CdI2-type iron diiodide / DFT-PBEsol / net magnetic moment 1.33 μB/atom
Mn2Sb (dimanganese antimonide) (P4/nmm) / RPBE (remark: not the ground state) / net magnetic moment 1.75 μB/atom; vs measured: saturation moment per atom = 0.633 μB
tin tantalum vanadium sulfide (SnTaVS6) (P312), atomically thin sheet, 2 layers / DFT-r2SCAN / net magnetic moment 0.20 μB/atom
NiFe intermetallic, film, in (001) orientation,, about 9 Å thick ({110} on the underlying cubic axes), with Mn for the outermost Fe / DFT-r2SCAN / net magnetic moment 2.00 μB/atom
GeCrTe3, atomically thin sheet / DFT-PBE / net magnetic moment 0.60 μB/atom
Fe2Si (diiron silicide) (I4/mmm), (001) surface, 13.2 Å film / WC / net magnetic moment 0.93 μB/atom
CoPd2Ni intermetallic (Pmm2), (110) surface, 4.3 Å film / WC / net magnetic moment 0.82 μB/atom
(0001) ilmenite-type nickel titanium trioxide surface, 9.0 Å film / DFT-PBEsol (remark: not the ground state) / net magnetic moment 0.40 μB/atom
CoPdNi (I4mm), (110) surface, 3.7 Å film / DFT-PBEsol / net magnetic moment 1.02 μB/atom
B2 TiCo (Pm-3m), (110) surface, 10.5 Å film / DFT-r2SCAN (remark: doubtful) / net magnetic moment 0.23 μB/atom
Ti2TaWCo8 intermetallic (P3m1) / vdW-DF-C09 / net magnetic moment 0.29 μB/atom
manganese germanide (Mn3Ge) (Pm-3m) / WC / net magnetic moment 1.27 μB/atom; vs measured: Mn3Ge (D0_22, I4/mmm): saturation moment per atom = 0.23 μB (298 K, composition Mn3.4Ge)
FeNi2 intermetallic (I4/mmm), (110) surface, 8.9 Å film / DFT (LDA) / net magnetic moment 1.35 μB/atom
cesium manganese phosphide (CsMn2P2) (I4/mmm) / DFT-PBE / net magnetic moment 0.73 μB/atom
ScTaRuFe (P4mm), (110) surface, 8.7 Å film / RPBE / net magnetic moment 0.13 μB/atom
L11 PtCo / DFT-PBEsol / net magnetic moment 1.05 μB/atom; vs measured: PtCo (L1_0, P4/mmm): saturation moment per atom = 0.95 μB (sample only partially ordered, neutron diffraction)
MnBi (manganese bismuthide) (P6_3/mmc), (11-20) surface, 4.2 Å film / DFT (LDA) / net magnetic moment 1.50 μB/atom
CoPtNi intermetallic (P3m1), (11-20) surface, 5.3 Å film / DFT-PBE / net magnetic moment 1.00 μB/atom
Fe4Co intermetallic (I4/m), (110) surface, 13.3 Å film / DFT-PBEsol / net magnetic moment 2.43 μB/atom
MnPBr (Pca21) / DFT-PBE (remark: not the ground state) / net magnetic moment 0.34 μB/atom
Fe3Co intermetallic, film, in (010) orientation,, about 8 Å thick ({110} on the underlying cubic axes), with Pd for the outermost Co / DFT-PBE / net magnetic moment 2.23 μB/atom
SnVS2Se2 (Pm), atomically thin sheet, 1 layer / DFT (LDA) (remark: doubtful: differences from other cells or methods may come from unequal k-meshes, smearings or other settings) / net magnetic moment 0.08 μB/atom
hcp Co (P63/mmc), (10-10) surface, 10.6 Å film / RPBE / net magnetic moment 1.64 μB/atom
CuAu-type PtNi / DFT-PBEsol / net magnetic moment 0.54 μB/atom; vs measured: Ni0.5Pt0.5 (alloy, Fm-3m): saturation moment per atom = 0.22 μB (average moment per atom)
H4FeO2Cl2 (C2/m), (110) surface, 5.8 Å film / DFT-PBE / net magnetic moment 0.44 μB/atom
SnHfIn2Cu2O8 (Imm2) / DFT-r2SCAN / net magnetic moment 0.02 μB/atom
PdNi intermetallic (C2/m), (001) surface, 13.0 Å film / DFT (LDA) / net magnetic moment 0.53 μB/atom
Fe4Co3Pt intermetallic (P4/mmm) / DFT-PBE / net magnetic moment 2.14 μB/atom
Fe2As (P4/nmm), (100) surface, 8.9 Å film / WC / net magnetic moment 1.25 μB/atom
(110) full-Heusler Co2CrSi surface, 7.9 Å film / optB88-vdW / net magnetic moment 0.64 μB/atom
Cr2Se2Te (R3m) / TPSS / net magnetic moment 1.20 μB/atom
HfTi2VO8 (P-1) / DFT-r2SCAN / net magnetic moment 0.08 μB/atom